Calculated properties

* Sr2Mn3FeAs4 (space group P3m1): PBE cell volume per atom 22 A^3/atom
* Be4Co3S7 (space group R3m): r2SCAN cell volume per atom 16 A^3/atom
* Co2FeAl (space group Fm-3m): r2SCAN cell volume per atom 11 A^3/atom
* ThOs3P2 (space group P6/mmm, #191): r2SCAN cell volume per atom 16 A^3/atom
* Ba2SrAlO4F (space group P4/nmm, #129): r2SCAN cell volume per atom 18 A^3/atom
* MnFe6PtN2 (space group I4/mmm, #139): r2SCAN cell volume per atom 11 A^3/atom
* Co3Al (space group Fm-3m): r2SCAN cell volume per atom 11 A^3/atom
* KCo2S2 (space group I4/mmm): r2SCAN cell volume per atom 18 A^3/atom
* MnCo3Si2 (space group P-3m1, #164): r2SCAN cell volume per atom 11 A^3/atom
* BeMo2O4 (space group Fd-3m, #227): r2SCAN cell volume per atom 9 A^3/atom
* rock-salt ThP: r2SCAN cell volume per atom 25 A^3/atom [expt.: volume = 24.62 Å³/atom (diffraction)]
* Sr3AlO4F (space group I4/mcm, #140): r2SCAN cell volume per atom 14 A^3/atom